Calculations on Cd<sub>3</sub>MnAs<sub>2</sub>I<sub>2</sub> (P3m1, No. 156) (+1% uniaxial strain along [1-100]) with DFT-PBEsol yield a maximum local spin moment of 4.205 μB, an E<sub>strain</sub> of 0.374 meV atom⁻¹ and a uniaxial stress (tension positive) of 0.369 GPa.

With DFT (r2SCAN), we obtain for CsRb3Co2O4 (P-1) a maximum local spin moment of 2.420 μB.

Measurements on Co2FeSi (Fm-3m) find an ordered moment of 2.6 μB (L2_1 full Heusler, for Fe, 300 K, XMCD at L2). With DFT-PBE, we obtain for Co2FeSi (Fm-3m) a maximum local spin moment of 2.774 μB, a VRH Poisson's ratio of 0.311, a longitudinal wave velocity of the polycrystalline aggregate of 6.538 km s⁻¹, an aggregate shear-wave velocity V<sub>S</sub> of 3.424 km s⁻¹ and a Debye temperature from elastic constants of 510.9 K.

With rVV10, we obtain for Hf<sub>3</sub>VS<sub>8</sub> (P-3m1, No. 164) (+2% biaxial strain in the (0001) plane) a maximum local spin moment of 1.196 μB, an E<sub>strain</sub> of 7.603 meV atom⁻¹ and an average in-plane stress (σ<sub>xx</sub> + σ<sub>yy</sub>)/2 (tensile > 0) of 2.752 GPa.

With DFT (r2SCAN), we obtain for Ba<sub>3</sub>Mn<sub>2</sub>WO<sub>9</sub> (P6<sub>3</sub>/mmc, No. 194) a maximum local spin moment of 3.820 μB.

With DFT (r2SCAN), we obtain for Cs2RbVO3 (P21/c) a maximum local spin moment of 1.660 μB.

Calculations on VCl<sub>3</sub> (vanadium trichloride) (R-3, No. 148) with r2SCAN+rVV10 (remark: not the ground state) yield a maximum local spin moment of 1.753 μB.

With DFT-PBEsol, we obtain for Cr<sub>3</sub>AlN (Pm-3m, No. 221) (on the lattice of Cr3GaN) a maximum local spin moment of 0.000 μB, a VRH Poisson's ratio of 0.303, a longitudinal wave velocity of the polycrystalline aggregate of 8.333 km s⁻¹, an aggregate shear-wave velocity V<sub>S</sub> of 4.434 km s⁻¹ and a Debye temperature from elastic constants of 667.6 K.